β-Na3SbS4: theory against experiment

### Lattice constant a
| source | value | notes |
|---|---|---|
| HSE06 | 7.2 Å | calculated |
| r²SCAN | 7.165 Å | calculated |
| PBEsol | 7.101 Å | calculated |
| PBE | 7.254 Å | calculated |
| lab | 7.191 Å | powder XRD |